AlTlPAs (R3m, No. 160)
functional: PET-OMat-S (machine-learned potential)
G_Hill: 29.24 GPa
E_VRH: 74.69 GPa
single-crystal elastic constant C11: 98.14 GPa
single-crystal elastic constant C12: 35.04 GPa
single-crystal elastic constant C13: 30.93 GPa
single-crystal elastic constant C33: 113.7 GPa

manganese cobalt nickel boride (MnCo₂NiB₂) (Cm, No. 8)
functional: DFT-PBE
magnetic moment per atom: 0.6 Bohr magnetons per atom

intermetallic MnFeCoNi₅ (Pmm2, No. 25), biaxially strained by +1.2% in the (001) plane
functional: DFT-PBEsol
volume: 11 Å³/atom

Ge₂Si (P3m1, No. 156), uniaxial strain ∥ [11-20]: +2%
functional: DFT (r2SCAN)
theoretical band gap: 0.2 eV

GeAs2STe3, sheet
functional: RPBE
remark: doubtful
VBM depth below vacuum: 4.7 eV

bismuth tellurium chloride (P6₃mc, No. 186), +1.6% equibiaxial strain in (0001), other strain components zero
functional: PBE0
theoretical smallest direct gap: 2.340 eV
measured: unstrained BiTeCl (polar hexagonal layered, P63mc): band gap = 0.7 eV (optical spectroscopy)

FeCoNi2 (Cm), +2% biaxial strain in the (001) plane
functional: MACE-MPA-0 (machine-learned potential)
volume: 11 Å³/atom

CrFeCuIn (P4mm), at 2 GPa
functional: DFT-PBEsol
remark: not the ground state
ΔV/V: -1.639 %